Ba1 C2 N2 [P42/nmc] | r2SCAN meta-GGA | calculated band-gap energy 4.79 eV
Au1 Cl4 Tl1 [I4/mcm] | HSE06 hybrid DFT | calculated band-gap energy 1.50 eV
I1 Ir1 Se1 [Pnma] | HSE06 hybrid DFT | calculated band-gap energy 0.85 eV
Cr1 O3 Rb2 [C2/c] | HSE06 hybrid DFT | calculated band-gap energy 3.50 eV
I4 Na4 Se1 Sr1 [I-4] | HSE06 hybrid DFT | calculated band-gap energy 4.14 eV
Bi1 K1 Mg4 P2 [R-3m] | HSE06 hybrid DFT | calculated band-gap energy 1.65 eV
Ge2 Na2 O7 Th1 [P-1] | r2SCAN meta-GGA | calculated band-gap energy 4.38 eV
NaH2BCO5 [P-1] | HSE06 hybrid DFT | calculated band-gap energy 7.29 eV
CsBiF4 [P-3m1] | HSE06 hybrid DFT | calculated band-gap energy 6.09 eV
defect chalcopyrite CdIn2Te4 [I-4] | G0W0 with spin-orbit coupling | calculated band-gap energy 1.60 eV [experimental value: band gap 1.15 eV (293 K, indirect, unpolarized, optical absorption)]
N5 Nb1 Sr5 [Pbcm] | HSE06 hybrid DFT | calculated band-gap energy 2.11 eV
Al1 Be2 O6 V1 [P-1] | r2SCAN+U | calculated band-gap energy 1.76 eV
Ag2 Cl3 K5 Se2 [R-3m] | HSE06 hybrid DFT | calculated band-gap energy 1.58 eV
Cl3 Mn1 Na1 [P6322] | r2SCAN+U | calculated band-gap energy 4.58 eV
H3 Pb1 Ti3 [Pm-3n] | r2SCAN meta-GGA | calculated band-gap energy 0.00 eV
Y4NiPbSb3 [Immm] | r2SCAN meta-GGA | calculated band-gap energy 0.00 eV
P7 Sn1 [R-3] | HSE06 hybrid DFT | calculated band-gap energy 2.30 eV
Ga2 Sr1 Te4 [Cccm] | HSE06 hybrid DFT | calculated band-gap energy 1.06 eV [experimental value: Ga2 Sr1 Te4 (I4/mcm): band gap 0.93 eV (powder, 295 K, diffuse reflectance)]
K1 P1 Sn1 [R3m] | HSE06 hybrid DFT | calculated band-gap energy 1.45 eV
LiScSi2O6 [C2/c] | HSE06 hybrid DFT | calculated band-gap energy 7.07 eV
Ga1 Ru4 Sb1 W2 [P4/mmm] | r2SCAN meta-GGA | calculated band-gap energy 0.00 eV
F4 Fe1 Rb2 [I4/mmm] | HSE06 hybrid DFT | calculated band-gap energy 3.52 eV
Ca1 N2 W1 [P63/mmc] | HSE06 hybrid DFT | calculated band-gap energy 0.67 eV
Bi1 Rb2 S4 Y1 [R-3m] | HSE06 hybrid DFT | calculated band-gap energy 2.26 eV
Na2CN2 [C2/m] | DD-RSH-CAM | calculated band-gap energy 6.49 eV
Ga1 H6 Mg1 Na1 [P-31c] | HSE06 hybrid DFT | calculated band-gap energy 3.09 eV
As2 Cl9 Cs3 [P-3m1] | HSE06 hybrid DFT | calculated band-gap energy 3.21 eV
Ca2 F6 Rb1 Tl1 [Fm-3m] | DD-r2SCANH with spin-orbit coupling | calculated band-gap energy 8.47 eV
Cd2 Mg1 O6 W1 [R3] | r2SCANh | calculated band-gap energy 4.14 eV
Ge1 K1 S5 Ta1 [P-1] | HSE06 hybrid DFT | calculated band-gap energy 1.55 eV
antifluorite Na2S [Fm-3m] | r2SCANh | calculated band-gap energy 3.65 eV
SrZrN2 [P4/nmm] | HSE06 hybrid DFT | calculated band-gap energy 2.35 eV